Computed values

At the rMS-RPBEl level, UFe4Al [F-43m] (remark: doubtful) shows a magnetization M of 1.0 μB/atom.
According to rVV10, Au2ClF3 [C2] has an enthalpy of formation of -0.8 eV/atom.
According to r2SCAN, Mn6Bi2P [No. 189] (magnetic ordering: ferromagnetic) (remark: doubtful: it relaxed to a cell whose proportions differ from the given one's by over 8%) has a magnetization M of 2.3 μB/atom.
At the PBEsol level, HgBe4S2Te3 [No. 160] shows a density of states N(E) averaged over approximately E_F ± 0.2 eV of 0.119 states/eV per atom.
At the r2SCAN level, TaSb [No. 198] shows a density of states N(E) averaged over approximately E_F ± 0.2 eV of 0.682 states/eV per atom, a Hill shear modulus of 67.20 GPa, an isotropic Young's modulus in the Voigt–Reuss–Hill (VRH) scheme of 176.1 GPa, a c11 of 249.6 GPa, a c12 of 107.3 GPa and a c44 of 64.68 GPa.
According to PBEsol+DMFT, CrPS2 [No. 12] has a largest paramagnetic-state d-shell local moment at long times of 3.005 Bohr magnetons and an instantaneous d-shell moment (maximum over sites) of 3.253 Bohr magnetons.
At the LDA level, GaNBr [No. 12] (remark: doubtful) shows a m_h* (harmonic average over directions) of 1.822 mₑ.
According to r2SCAN, YScZnIn [No. 131] has a density of 5.746 g/cc and a ⟨d_NN⟩ of 3.089 Å.
At the PBEsol level, Ta4Fe2NiPtSn4 [No. 82] shows a bulk modulus B of 178 GPa.
According to r2SCAN, WRu2Zn [No. 123] has a density of states N(E) averaged over approximately E_F ± 0.2 eV of 0.484 states/eV per atom, a ⟨v_F⟩ of 3.968 10⁵ m/s, a Hill shear modulus of 96.94 GPa, an isotropic Young's modulus in the Voigt–Reuss–Hill (VRH) scheme of 257.4 GPa, a c11 of 338.6 GPa and a c12 of 245.8 GPa.
According to GLLB-SC, RbYO2 [No. 166] (shear strain of +3.38% between the [11-20] and [1-100] directions) has a computed lowest direct bandgap of 7.348 eV.
According to r2SCAN, Fe2TeSe6 [No. 136] has a magnetization M of 0.7 μB/atom.
According to rev-vdW-DF2, Pb2HgS2Cl2 [C2/m] has a computed electronic band gap of 1.9 eV.
According to PET-OMat-S (machine-learned potential), Zr2PbC [P63/mmc] has a mean atomic volume of 19 Å^3/atom.
At the HSE06 level, CaCuAsF [No. 129] (using the SrCuAsF cell parameters) shows a computed electronic band gap of 0.0 eV.
According to TASK, Ge2SnSe2Te2 [No. 12] (using the Ge2PtSe2Te2 cell parameters) has a density of states N(E) averaged over approximately E_F ± 0.2 eV of 0.271 states/eV per atom.
According to HSE12, NpCo2Si2 [I4/mmm] (remark: not the ground state) has a computed electronic band gap of 0.0 eV.
At the LDA level, SrLiTeF [No. 129] shows a conduction-band effective mass of 0.38 mₑ.
According to r2SCAN, CuAl8 [I4/mmm] (-1% biaxial strain in the (001) plane) has a unit-cell parameter a of 8.297 Å, a c lattice constant of 3.959 Å, a density of 3.405 g/cc, a ⟨d_NN⟩ of 2.716 Å, a shortest Cu–X distance (X in the first shell) of 2.728 Å and a longest Cu bond length in the first coordination shell of 2.750 Å.
According to HSE06+D3, C6F8O4 [No. 2] (under uniaxial strain of -3% in the [100] direction) has a computed lowest direct bandgap of 4.575 eV.
According to PET-OMat-S (machine-learned potential), Zr4RuNi [No. 123] has a mean atomic volume of 19 Å^3/atom.
According to r2SCAN, boron oxide-I (under uniaxial strain of -1.5% in the [0001] direction) has a conduction-band effective mass of 1.62 mₑ.
At the HSE06 level, PdRuF6 [P312] shows a magnetization M of 0.0 μB/atom.
According to PET-OMat-S (machine-learned potential), Ga4Al4Sb5As3 [P3m1] has a c44 of 25.52 GPa, a VRH Poisson's ratio of 0.250, a Vickers hardness H_V from an empirical formula of 4.605 GPa, a polycrystalline longitudinal elastic wave velocity v_l of 4.468 km/s, a polycrystalline transverse sound velocity of 2.579 km/s and an elastic-constant Debye temperature T_D of 282.0 K.
At the PET-OMat-S (machine-learned potential) level, Ti3Mo2C2N3 [No. 160] shows a bulk modulus B of 270 GPa.
At the PBEsol level, TaPt3 [Pm-3m] (+2% biaxial strain in the (110) plane) shows a mean atomic volume of 16 Å^3/atom. Experiment gives unstrained TaPt3 (Pmmn) a volume of 15.39 Å³/atom (diffraction).
At the GW (G0W0@r²SCAN) level, TiSiO4 (titanium orthosilicate) [No. 88] (under uniaxial strain of +3% in the [110] direction) shows a computed lowest direct bandgap of 4.043 eV.
According to HSE06, MgSnSe2 [No. 123] (remark: doubtful: it includes the strain energy of another functional's geometry) has an enthalpy of formation of -0.8 eV/atom.
According to MACE-MPA-0 (machine-learned potential), HfCo2NiGe2 [No. 115] has a softest optical mode frequency at q = 0 (negative if unstable) of 45.01 cm⁻¹.
At the SevenNet-0 (machine-learned potential) level, Mn2Cu9Sb [P4/mmm] shows a bulk modulus B of 99 GPa.
According to r2SCAN, Au2PbSb [P4/mmm] has a mean atomic volume of 24 Å^3/atom.
At the GAM level, NiO2 (nickel dioxide) [No. 225] (remark: doubtful: it includes the strain energy of another functional's geometry) shows a total energy with respect to the P-3m1 structure of 387.5 meV per atom.